UNiGa (P-62m): calculated and measured properties

Lattice constant a
- measured: 6.733 Å
- calculated, GGA-PBEsol: 6.446 Å